When Ir$_{2}$AgAuSn$_{8}$ (space group I4/mmm, tetragonal) (applied [001]–[100] shear of +4.5%) is calculated with DFT-PBEsol, the softest optical mode frequency at q = 0 (negative if unstable) is 55.89 cm-1. We ran SCAN on RbNaAg$_{2}$Te$_{2}$ (space group P$\bar{3}$m1, trigonal) and found that its computed band-gap energy is 0.65 eV. We ran PET-MAD-S 1.6 (machine-learned potential) on FrYO2 (space group P63/mmc) and found that its VRH shear modulus G is 31.97 GPa, its modulus of elasticity (Hill average) is 85.97 GPa, its C11 is 180.4 GPa, its C12 is 62.64 GPa, its C13 is 37.94 GPa and its C33 is 191.1 GPa. We ran OFR2 on ScAuGaAl4 (space group P4/mmm) and found that its density of states N(E) averaged over approximately E$_{F}$ ± 0.2 eV is 0.362 states/eV per atom. We ran DFT-PBEsol on GaAlBSbP$_{2}$ (space group C2, monoclinic) and found that its compression modulus is 86 GPa. We ran DFT-r2SCAN on HfPb$_{2}$GeO$_{8}$ (space group Cmm2, orthorhombic) and found that its computed min. direct gap is 0.769 eV. When Mg$_{3}$ZnO$_{4}$ (space group P3m1, trigonal) ((0001)-plane biaxial strain: -0.75%) is calculated with PBE0, the computed band-gap energy is 4.56 eV. When CaO2 (space group Cmcm) is calculated with DFT-HSE06, the computed band-gap energy is 4.37 eV. We ran DFT-PBEsol on Hf$_{2}$SnTiO$_{8}$ (space group Cmm2, orthorhombic) (remark: without LO-TO splitting) and found that its highest-frequency Γ mode without LO–TO splitting is 778 cm-1. When Li$_{2}$O (space group Fm$\bar{3}$m, cubic) (+1% strain applied along the [001] axis) is calculated with DFT-PBEsol (remark: without LO-TO splitting), the highest-frequency Γ mode without LO–TO splitting is 540 cm-1. As measured, unstrained Li2O (antifluorite, Fm-3m) has a highest zone-centre phonon of 520 cm⁻¹ (powder, Raman spectroscopy). We ran DFT-PBEsol on NaYS$_{2}$ (space group R3m, rhombohedral) (remark: without LO-TO splitting) and found that its highest-frequency Γ mode without LO–TO splitting is 280 cm-1. Experimentally, NaYS2 (R-3m) has a highest zone-centre phonon of 279 cm⁻¹ (powder, Raman). We ran DFT-PBEsol on Ba$_{2}$IrO$_{4}$ (space group I4/mmm, tetragonal) (-1.5% strain applied along the [110] axis) and found that its average volume per atom is 14.9 Å3/atom. When In$_{4}$Al$_{2}$NAs$_{5}$ (space group Pm, monoclinic) is calculated with rev-vdW-DF2, the computed band-gap energy is 0.00 eV. When Ba$_{3}$Sn$_{2}$O$_{7}$ (space group Cmmm, orthorhombic) ((001)-plane biaxial strain: +1%) is calculated with DD-RSH-CAM, the computed band-gap energy is 4.69 eV. We ran rVV10 on In$_{2}$TeSe (space group Cm, monoclinic) (+1% strain applied along the [010] axis) (remark: doubtful: it relaxed to a cell whose proportions differ from the given one's by over 8%) and found that its energy difference ΔE with respect to the unstrained lattice is 0.382 meV atom⁻¹ and its uniaxial stress (tension positive) is 0.391 GPa. When ScInSSe (space group R3m, rhombohedral) is calculated with DFT-HSE06, the computed min. direct gap is 1.999 eV. When TiNb$_{2}$V (space group F$\bar{4}$3m, cubic) is calculated with AM05, the density of states N(E) averaged over approximately E$_{F}$ ± 0.2 eV is 1.906 states/eV per atom and the mean Fermi velocity ⟨v$_{F}$⟩ is 3.544 10⁵ m/s. When TiO$_{2}$(B) (space group C2/m, monoclinic) is calculated with LDA+U, the computed band-gap energy is 3.10 eV. In experiments on it, the band gap is 3.0 eV (TiO2 (B), n-type). We ran DFT-HSE06 on A15 Nb$_{3}$Rh ((001)-plane biaxial strain: +0.75%) and found that its average volume per atom is 17.0 Å3/atom. In the lab, unstrained Nb3Rh (Pm-3n) shows a volume of 16.73 Å³/atom (diffraction). When TaWRu3Co3 (space group P4mm) is calculated with rSCAN, the average volume per atom is 12.9 Å3/atom. We ran DFT-HSE06 on AlBiSe2 (space group C2/c) (on the lattice of AlBiS2) and found that its density of states N(E) averaged over approximately E$_{F}$ ± 0.4 eV is 0.103 states/eV per atom. We ran MACE-MPA-0 (machine-learned potential) on TaNb$_{4}$Mo (space group Cmmm, orthorhombic) and found that its compression modulus is 194 GPa. When Mg$_{3}$O$_{2}$Se (space group Cc, monoclinic) is calculated with DFT-PBEsol, the formation energy is -2.06 eV per atom. We ran DFT-PBEsol on CsCl-type RuAl ((110)-plane biaxial strain: -1%) and found that its room-temperature resistivity is 6.3 μΩ·cm. In experiments on unstrained RuAl (Pm-3m), the resistivity is 14.3 μΩ cm (polycrystal, 300 K, van der Pauw). We ran DFT-r2SCAN on Zn$_{5}$S$_{4}$Se (space group Imm2, orthorhombic) and found that its formation energy is -0.96 eV per atom. When HfGa7 (space group Fm-3m) is calculated with OFR2, the average volume per atom is 17.0 Å3/atom. When Cd$_{2}$Hg$_{3}$Te$_{5}$ (space group R3m, rhombohedral) is calculated with PET-MAD-S 1.6+D3(BJ) (machine-learned potential) (remark: without LO-TO splitting), the highest-frequency Γ mode without LO–TO splitting is 156 cm-1. We ran LDA (VWN) on LaCo$_{2}$Ge$_{2}$ (space group I4/mmm, tetragonal) (cell parameters taken from LaAu$_{2}$Ge$_{2}$) and found that its density of states N(E) averaged over approximately E$_{F}$ ± 0.2 eV is 0.848 states/eV per atom, its spin polarisation near the Fermi level is 10.64 % and its maximum atom-resolved spin moment is 0.748 μB. We ran DFT-PBEsol on CsRb$_{3}$H$_{4}$Se$_{4}$ (space group P1, triclinic) (-1% strain applied along the [100] axis) and found that its softest optical mode frequency at q = 0 (negative if unstable) is 21.84 cm-1, its mean high-frequency relative permittivity is 3.217 and its polarization-averaged long-wavelength refractive index is 1.794. When VRu$_{2}$Ga (space group Fm$\bar{3}$m, cubic) is calculated with DFT-HSE06, the computed band-gap energy is 0.00 eV. We ran DFT-PBEsol on LuSc$_{3}$N$_{4}$ (space group P$\bar{4}$3m, cubic) and found that its average electron effective mass is 0.79 m_0. When Nb$_{3}$SeS$_{5}$ (space group R3, rhombohedral) is calculated with r²SCAN+D3(BJ), the softest optical mode frequency at q = 0 (negative if unstable) is 104.1 cm-1.